First-principles data

magnesium platinum oxide (MgPtO3) [P2_1/c] by r²SCAN → magnetization M 0.00 μ_B/atom
Li3TlF6 [R3] by r²SCAN+rVV10 → ρ_calc 5.30 g/cm³, signed distance to the hull of all other phases (positive above) 43 meV atom⁻¹, cohesive energy 3.95 eV atom⁻¹
platinum telluride (Pt3Te8) [R-3] by r²SCAN+rVV10 → ρ_calc 9.66 g/cm³, signed distance to the hull of all other phases (positive above) 84 meV atom⁻¹, cohesive energy 3.76 eV atom⁻¹, electronic density of states at the Fermi level N(E_F) 0.51 per eV per atom
AgCuB2S4 [I-4] by r²SCAN+rVV10 → ρ_calc 4.45 g/cm³, signed distance to the hull of all other phases (positive above) 46 meV atom⁻¹, cohesive energy 4.39 eV atom⁻¹
thorium copper phosphide (ThCu2P2) [P-3m1] by r²SCAN+rVV10 → modulus of rigidity (G) 40 GPa, modulus of elasticity in tension 108 GPa
IrAl4 intermetallic [C2/m], start: r²SCAN by G0W0 from r²SCAN → G0W0 electron lifetime at 2 eV 15.0 fs, λ_IMFP of electrons at an energy of 2 eV (G0W0) 7.8 nm, G0W0 quasiparticle lifetime of holes 2 eV below the Fermi level 7.2 fs, hole IMFP at 2 eV (G0W0) 2.8 nm, λ_IMFP of electrons at an energy of 5 eV (G0W0) 2.0 nm
yttrium gold nitride (Y4AuN3) [R-3m] by GGA-PBEsol → incompressibility 132 GPa
ilmenite-type MgTiO3 by r²SCAN → incompressibility 179 GPa [experimental value: bulk modulus = 161 GPa (single crystal, high-pressure single-crystal X-ray diffraction)]
BaCd2InSn intermetallic [P4/nmm] by r²SCAN → E_form -0.43 eV atom⁻¹
iridium oxide (IrO2) [P4_2/mnm] by r²SCAN → ratio of the two largest principal plasma energies (smaller/larger) 1, solar-weighted absorptance of a planar surface 60 %, T_vis (daylight, 20 nm thick film) 64 %
technetium bromide (TcBr3) [Pmmn] by r²SCAN+rVV10 → magnetization M 0.00 μ_B/atom
Ru2SeS3 [R-3] by r²SCAN → mean atomic volume 15.6 A^3/atom
Cs2WOF6 [Cm] by HSE06 → calculated smallest direct gap 6.79 eV, bandgap calculated with spin–orbit coupling (SOC) 6.64 eV, ρ_calc 4.76 g/cm³, signed distance to the hull of all other phases (positive above) -17 meV atom⁻¹
KCaAu10 intermetallic [Pmmm] by phonons alone in r²SCAN, at 300 K → mean free path of conduction electrons at 300 K with the r2SCAN meta-GGA 11.4 nm
magnesium nickel oxide (MgNiO2) [R-3m], temperature: 300 by Boltzmann equation in r²SCAN+U (remark: without scattering by spins) → average lattice thermal conductivity at 300 K (r2SCAN+U) 25.2 W/(m K), lowest directional κ_L at 300 K (r2SCAN+U, phonon BTE) 21.80 W/(m K), ratio of κ_ph along the most conductive direction to that along the least conductive (300 K, Boltzmann equation, r²SCAN+U) 1.23
strontium iridium oxide (Sr2IrO4) [P-62m] by r²SCAN → mean atomic volume 13.6 A^3/atom [experimental value: Sr2IrO4 (I41/acd): volume = 13.89 Å³/atom (diffraction)]
Ga2SbAs [I-42d] by HSE06 → calculated smallest direct gap 1.07 eV [experimental value: GaAs0.5Sb0.5 (alloy, F-43m): band gap = 0.81 eV]
potassium lanthanum telluride (KLaTe2) [R-3m], temperature: 300 by Boltzmann equation in PET-MAD, on a structure that the potential relaxed and DFT didn't → isotropic average of the lattice thermal conductivity κ_l at 300 K from MLP-based BTE calculations 2.38 W/(m K), BTE-calculated κ_latt in the direction of easiest heat flow at 300 K (ML interatomic potential) 2.87 W/(m K), lattice thermal conductivity along the least conductive direction at 300 K (BTE, machine-learned potential) 1.41 W/(m K), κ_L,max/κ_L,min at 300 K (MLIP, BTE) 2.03, directionally averaged lattice thermal conductivity κ_L of the isotopically pure crystal at 300 K from the phonon BTE with an ML potential 2.42 W/(m K), MLIP-BTE average phonon linewidth normalized by frequency at 300 K 1.59 %
platinum selenide (PtSe) [P4_2/mbc], temperature: 300 by Boltzmann equation in r²SCAN → mean relative phonon linewidth at 300 K (r2SCAN) 0.4 %, r2SCAN coherence fraction κ_C/(κ_P + κ_C) at 300 K 2.00 %
YMnFe4 intermetallic [F-43m] by r²SCAN → mean atomic volume 15.0 A^3/atom
copper gold tantalum telluride (CuAu2TaTe4) [P-42m], temperature: 300 by Boltzmann equation in r²SCAN → directionally averaged lattice thermal conductivity κ_L at 300 K from the r2SCAN phonon BTE 2.22 W/(m K), lattice contribution to the thermal conductivity along the least conducting axis at 300 K, calculated by solving the BTE with the r²SCAN functional 2.16 W/(m K), r2SCAN Boltzmann-transport lattice thermal conductivity anisotropy (highest/lowest direction) at 300 K 1.08, ⟨Γ/ω⟩ (phonon BTE, r2SCAN, 300 K) 2.79 %, fractional contribution of intermode tunnelling to κ_ph at T = 300 K from the phonon Boltzmann equation in r2SCAN 1.59 %
Ga2Sn intermetallic [I4_1/amd] by r²SCAN → ρ_calc 6.64 g/cm³, signed distance to the hull of all other phases (positive above) 166 meV atom⁻¹, cohesive energy 2.81 eV atom⁻¹, electronic density of states at the Fermi level N(E_F) 0.55 per eV per atom
Tl5V3O12 [Ia-3d] by Boltzmann equation in r²SCAN+U → off-diagonal share of the phonon thermal conductivity at 300 K in an r2SCAN+U BTE calculation 42.95 %, ratio of κ_ph along the most conductive direction to that along the least conductive (300 K, Boltzmann equation, r²SCAN+U) 1.00, lowest directional κ_L at 300 K (r2SCAN+U, phonon BTE) 1.12 W/(m K), average frequency-normalised phonon broadening at 300 K from r2SCAN+U Boltzmann transport calculations 3.63 %, average lattice thermal conductivity at 300 K (r2SCAN+U) 1.12 W/(m K)
zirconium zinc oxide (Zr4Zn2O) [C2/m] by isotropic Eliashberg theory in r²SCAN → superconducting transition temperature from isotropic Eliashberg theory 6.2 K